C₉H₁₅N₉OZn (space group Cc) by r2SCAN+rVV10 => formation energy -0.1 eV/atom
Sc₂PdAl₈ (space group P4/mmm) by r2SCAN => formation energy -0.5 eV/atom
Hf₄Pt₃Au (space group Pm) by r2SCAN => formation energy -1.0 eV/atom
Ti₂V₄Al₃C₃ (space group C2/c) by r2SCAN => formation energy -0.7 eV/atom
Tl₅Sn₃Br₁₂ (space group P6̄2m) by r2SCAN+rVV10 => formation energy -0.9 eV/atom
NbVMo3 (space group Cmcm) by r2SCAN => formation energy -0.1 eV/atom
Mg4NiAg3 (space group P4/mmm) by r2SCAN => formation energy -0.2 eV/atom
Cs₂LiNpBr₆ (space group Fm3̄m) by r2SCAN+U => formation energy -2.0 eV/atom
Rb₂PaSb₂S₆ (space group C2/m) by r2SCAN+rVV10 => formation energy -1.1 eV/atom
NaAg₂AlF₆ (space group R3̄) by r2SCAN => formation energy -2.7 eV/atom
BaCoPaO₅ (space group C2/c) by r2SCAN+U => formation energy -2.9 eV/atom
CsRbSnS3 (space group C2/m) by r2SCAN+rVV10 => formation energy -1.1 eV/atom
Ga2RhC4O4Cl7 (space group P-1) by r2SCAN+rVV10 => formation energy -1.0 eV/atom
Ag₂Bi₂SeS₃ (space group Imm2) by r2SCAN => formation energy -0.3 eV/atom
zircon-type PbThV₂O₈ (space group I4̄m2) by r2SCAN => formation energy -2.8 eV/atom
Cr₃Se₂S₂ (space group C2/m) by r2SCAN => formation energy -0.9 eV/atom
Sr₂IrAgAl₄ (space group Amm2) by r2SCAN => formation energy -0.5 eV/atom
Li₂GaBS₄ (space group I4̄) by r2SCAN => formation energy -1.0 eV/atom
CaGa₃ (space group P6₃/mmc) by r2SCAN => formation energy -0.4 eV/atom
SrCaAuP (space group F4̄3m) by r2SCAN => formation energy -1.0 eV/atom
CoNi2Cu (space group R3m) by r2SCAN => formation energy 0.1 eV/atom
Na₃ThBr₇ (space group Cm) by r2SCAN+rVV10 => formation energy -1.8 eV/atom
Cs₃Rb₂PuO₆ (space group C2/m) by r2SCAN+U => formation energy -2.0 eV/atom
Cs₉Fe₂Se₇ (space group P2₁3) by r2SCAN+rVV10 => formation energy -1.2 eV/atom
SrIr₂Al₉ (space group I4₁/amd) by r2SCAN => formation energy -0.6 eV/atom
Y₂Pt₅Ga (space group I4mm) by r2SCAN => formation energy -1.0 eV/atom
AuGaTe₂ (space group P1) by r2SCAN+rVV10 => formation energy -0.2 eV/atom
Sr₃LaCo₄O₁₂ (space group Pm) by r2SCAN+U => formation energy -2.1 eV/atom
Cs₅Re₃S₇ (space group Cm) by r2SCAN+rVV10 => formation energy -1.1 eV/atom
Li4TlSbO6 (space group C2) by r2SCAN => formation energy -1.8 eV/atom
Sc₂Co₅InSi₂ (space group P4/mbm) by r2SCAN => formation energy -0.4 eV/atom
Y₃Fe₅O₁₂ garnet by r2SCAN+U => formation energy -2.6 eV/atom; vs expt.: formation enthalpy = -4980 kJ/mol (cubic garnet, powder, 298 K, oxide melt drop solution calorimetry)